{"formula": "thallium monochloride (TlCl)", "sg": "Pm3̄m", "xc": "optB88-vdW", "transverse optical phonon frequency at the Γ point [cm⁻¹]": 56.5, "experimental value": "zone-centre TO phonon 63 cm⁻¹ (infrared reflectivity oscillator fit)"}
{"formula": "hexagonal holmium manganite", "sg": "P6₃cm", "xc": "rVV10", "remark": "in its own antiferromagnetic order; 4f moments left out", "total magnetic moment per atom [Bohr magnetons per atom]": 0.00}
{"formula": "zinc-blende ZnS", "sg": "F4̄3m", "xc": "PBE0", "computed smallest direct band-gap energy E_g,dir [eV]": 3.96, "experimental value": "band gap 3.7 eV (295 K, optical transmission)"}
{"formula": "TiNiSb", "sg": "F-43m", "xc": "vdW-DF2", "spin magnetic moment of Ti [μB]": 0.00}
{"formula": "D019 Mn₃Ge", "xc": "RPBE", "atomic volume [Å3/atom]": 12.6}
{"formula": "red bronze KMo3O9", "sg": "C2/m", "xc": "revTPSS", "total magnetic moment per atom [Bohr magnetons per atom]": 0.00}
{"formula": "defect chalcopyrite mercury gallium sulfide", "xc": "r2SCAN0", "enthalpy of formation [eV per atom]": -0.75}
{"formula": "NaCl-type thulium monoarsenide", "xc": "BEEF-vdW", "atomic volume [Å3/atom]": 23.8, "experimental value": "volume 23.28 Å³/atom (diffraction)"}